DFT results

formula & space group & system & functional & remark & result & experiment \\
\hline
LaAuO2 & R-3m & +1% biaxial strain in the (0001) plane & r²SCAN & - & calculated band-gap energy 2.73 eV & - \\
Na2SnZrSe4 & P2/m, no. 10 & - & r²SCAN & - & average volume per atom 24.9 Å³ per atom & - \\
GeBi2Te4 & R-3m, no. 166 & -0.75% axial strain in the [1-100] direction & rVV10 & without LO-TO splitting & ω_max(Γ) 141 cm-1 & unstrained GeBi2Te4 (R-3m): highest zone-centre phonon = 152 cm⁻¹ (single crystal, 300 K, Raman scattering) \\
ScLaPt2Al2 & P-3m1 & at 4 GPa & r²SCAN & - & lattice parameter a 4.421 Å; lattice parameter c 6.925 Å; density 8.898 g/cc; mean nearest-neighbor separation 2.727 Å; min. La–1NN distance 3.278 Å; distance from La to its farthest first-shell neighbor 3.462 Å & - \\
SrCdAsI & R-3m, no. 166 & - & PET-OMat-S+D3(BJ) (machine-learned potential) & - & average volume per atom 31.9 Å³ per atom & - \\
RbNaZn2Bi2 & P-3m1, no. 164 & - & PBEsol+D3 & doubtful: it relaxed to a cell whose proportions differ from the given one's by over 8% & average volume per atom 28.0 Å³ per atom & - \\
SnNb3C2Ge2 & Pmm2, no. 25 & - & HSE & - & calculated band-gap energy 0.00 eV & - \\
Ba5MgS6 & C2/m, no. 12 & - & HSE & - & calculated lowest direct band-gap energy E_dir 3.299 eV & - \\
NbRuZn2 & P4/mmm, no. 123 & - & r²SCAN & - & density 9.136 g/cc; mean nearest-neighbor separation 2.633 Å; lattice parameter a 3.723 Å; lattice parameter c 4.258 Å; avg. NN distance at the Zn site (12 neighbors) 2.763 Å & - \\
Mo2CuC & P63/mmc, no. 194 & - & SevenNet-l3i5 (machine-learned potential) & - & average volume per atom 13.2 Å³ per atom & - \\
Zn2Sn2P3As & C2, no. 5 & - & optB88-vdW & doubtful: it includes the strain energy of another functional's geometry & E_f -0.19 eV per atom & - \\
Ga2Al2P3Sb & C2, no. 5 & under an applied pressure of 6 GPa & PET-OMat-S (machine-learned potential) & without LO-TO splitting & ω_max(Γ) 466 cm-1 & - \\
Nb4VRu & P4/mmm, no. 123 & - & r²SCAN & - & calculated band-gap energy 0.00 eV & - \\
Rb2I2BrCl & Cm & +2.25% shear strain between [001] and [010] & r²SCAN & - & minimum optical phonon frequency ω_min at the Γ point (imaginary modes negative) 23.36 cm-1; average high-frequency dielectric constant 3.151; directionally averaged long-wavelength refractive index 1.775 & - \\
AgInCl3Br & P1, no. 1 & - & GGA-PBEsol & doubtful & directionally averaged hole effective mass (harmonic mean) 1.635 m_0 & - \\
InAl3Sb4 & I-42m, no. 121 & +2% (100) biaxial strain & r²SCAN & doubtful & static dielectric constant 13.0 & - \\
Ba2Cd3Ag & R-3m, no. 166 & - & rVV10 & doubtful: it includes the strain energy of another functional's geometry & E_f -0.29 eV per atom & - \\
ErPdBi & F-43m, no. 216 & - & r²SCAN & doubtful & N(E) within ~0.4 eV of E_F 1.471 states/eV per atom; spin polarisation near the Fermi level -92.75 % & - \\
Ba3SiSe3SO & Cm, no. 8 & - & HSE06+BSE & - & real part of the complex refractive index at 589 nm with excitonic effects 2.534 & - \\
ZnCu2Cl4 & I-42m, no. 121 & under an applied pressure of 16 GPa & LAK & - & average volume per atom 17.2 Å³ per atom & - \\
LiCuInAlTe2S2 & P1, no. 1 & - & AM05 & doubtful: it includes the strain energy of another functional's geometry & E_f -0.58 eV per atom & - \\
ScAlB4 & P6/mmm, no. 191 & m/n superlattice, m = 1, n = 1 & r²SCAN & - & calculated band-gap energy 0.00 eV & - \\
Fe5Ni & P4/mmm, no. 123 & +3% axial strain in the [001] direction & WC & not the ground state & calculated band-gap energy 0.00 eV & - \\
PbZn3S2Se2 & Pm, no. 6 & - & GGA-PBEsol & - & directionally averaged hole effective mass (harmonic mean) 0.687 m_0 & - \\